Computed values

At the DFT (r2SCAN) level, tetragonal CeMnGe (P4/nmm, no. 129) shows a computed electronic band gap of 0.00 eV. At the DFT (LDA) level, Zn2SeTe (P3m1) shows an effective mass of electrons of 0.09 m_0. At the DFT-PBEsol level, rhombohedral NaLi2MoF6 (R-3, no. 148) (remark: without LO-TO splitting) shows a top zone-centre optical mode of 527 1/cm. According to DFT-PBEsol, TlPSSe2 (Immm) has an E_f of -0.22 eV per atom. According to DFT-PBEsol, orthorhombic InS has a mean atomic volume of 23.1 Å^3/atom. In experiments on it, the volume is 23.29 Å³/atom (diffraction). At the BLYP level, orthorhombic LuHfZr2 (Cmmm, no. 65) (on the lattice of ScHfZr2) shows an electronic density of states near the Fermi level (within about 0.2 eV) of 1.317 states/eV per atom and an average Fermi velocity of 4.329 10⁵ m/s. According to PBEsol+SOC, Ti3Mo2Cu (P4/mmm) has an electronic density of states near the Fermi level (within about 0.2 eV) of 1.142 states/eV per atom. According to DFT (r2SCAN), cubic Mn (Fm-3m, no. 225) has a mean atomic volume of 10.5 Å^3/atom. Measurements on Mn (I-43m) find a volume of 12.20 Å³/atom (diffraction). According to DFT (r2SCAN), Ti6ZnSi (Pm-3) has a density of 5.023 g/cm^3, an average nearest-neighbor distance ⟨dNN⟩ of 2.576 angstrom, a unit cell dimension a of 5.011 angstrom and a ⟨dNN⟩ (Si site, 12-fold coordination) of 2.802 angstrom. At the DFT (LDA) level, tetragonal CuHg2AlSe4 (I-4, no. 82) shows an elastic tensor component C44 of 30.53 GPa, a νH of 0.351, a longitudinal wave velocity of the polycrystalline aggregate of 3.701 km/s, a polycrystalline transverse sound velocity of 1.771 km/s and an elastic Debye temperature θD of 205.0 K. According to DFT-PBEsol, cubic ScCuPtSn (F-43m, no. 216) has a mean atomic volume of 16.7 Å^3/atom. At the r2SCAN+D3(BJ)-ATM+SOC level, hexagonal CaAuAs (P-6m2, no. 187) shows an electronic density of states near the Fermi level (within about 0.2 eV) of 0.245 states/eV per atom and an average Fermi velocity of 4.457 10⁵ m/s. At the DFT (r2SCAN) level, monoclinic Cd2Si2Bi3Sb (C2, no. 5) shows a G_Hill of 19.53 GPa, a modulus of elasticity (Hill average) of 50.82 GPa, a νH of 0.301, a longitudinal wave velocity of the polycrystalline aggregate of 3.244 km/s, a polycrystalline transverse sound velocity of 1.729 km/s and an elastic Debye temperature θD of 179.8 K. According to HISS, monoclinic Al3GaO6 (Pc, no. 7) (-1% uniaxial strain along [010]) has a computed electronic band gap of 7.61 eV. Experimentally, Al3GaO6 (alloy, R-3c) has a band gap of 7.88 eV (film, XPS energy-loss onset). According to hybrid DFT (HSE06), rhombohedral Ga7P3As4 (R3m, no. 160) has a computed electronic band gap of 1.72 eV. At the PET-OMat-S (machine-learned potential) level, tetragonal YSc2Au3 (P4/mmm, no. 123) shows a bulk modulus K of 94 GPa.